- Cd2Si2PSb2As (space group C2): HISS+SOC calculated band gap 1.2 eV
- beta-cristobalite silica (space group I-42d): DFT-LDA calculated smallest direct gap 5.793 eV; vs observed: SiO2 (P42/mnm): optical gap 8.75 eV (single crystal, 290 K, optical absorption threshold)
- Al4AuCu (space group I422): DFT (PBEsol) lowest optical phonon at the zone centre (negative if imaginary) 86.95 cm⁻¹
- rhombohedral antimony: DFT (PBEsol) highest zone-centre vibration of the computed cell 144.3 cm⁻¹
- LuCu4Au (space group F-43m): r2SCAN meta-GGA volume 14 Å³/atom
- ZrV2S3Se3 (space group P3m1): HSE06+D3(BJ) density of states within about 0.2 eV of the Fermi level 0.211 states/eV per atom, spin polarisation near the Fermi level 74.77 %, largest spin moment on one atom 1.232 μB
- hcp gold, initially HCP: HSE06 hybrid DFT (remark: doubtful: it includes the strain energy of another functional's geometry) energy relative to the fcc structure 27.98 meV/atom
- In2Ga2N3Sb (space group R3m), at 4 GPa: r2SCAN meta-GGA change in volume -2.686 %